First-principles data

With r2SCAN+D3(BJ), we obtain for Cs2Pb2Cl3Br3 [No. 99] (P = 2 GPa) a computed minimum direct band gap of 2.286 eV. When CsPbBr1.5Cl1.5 (alloy, Pnma) at ambient pressure is measured, the band gap is 2.72 eV. Calculations on In2GaAlO6 [P-6m2] with HSE06@PBE yield a computed minimum direct band gap of 3.764 eV. Calculations on RbKNb2O6 [P4/mmm] (-1.6% uniaxial strain along [001]) with r²SCAN yield a computed minimum direct band gap of 1.938 eV. With GGA-PBEsol, we obtain for Ga2PAs [No. 31] a computed minimum direct band gap of 1.042 eV. Experiment gives GaP0.5As0.5 (alloy, F-43m) a smallest direct gap of 2.04 eV (polycrystal, 1e+17 carriers per cm³, 300 K, electroreflectance). With GGA-PBE, we obtain for cubic perovskite PbSnO3 a computed minimum direct band gap of 2.053 eV. Measurements on PbSnO3 (Fd-3m) find a band gap of 2.8 eV (powder, UV-vis diffuse reflectance). With r2SCAN+rVV10, we obtain for K2TaNbO6 [No. 5] a computed minimum direct band gap of 4.232 eV. Calculations on CdZn3Te4 [No. 156] (uniaxial [0001] strain of +1.5%) with GGA-PBE yield a computed minimum direct band gap of 0.723 eV. Calculations on In5GaP6 [No. 156] (uniaxial [0001] strain of +0.75%) with HSE06@PBE yield a computed minimum direct band gap of 1.207 eV.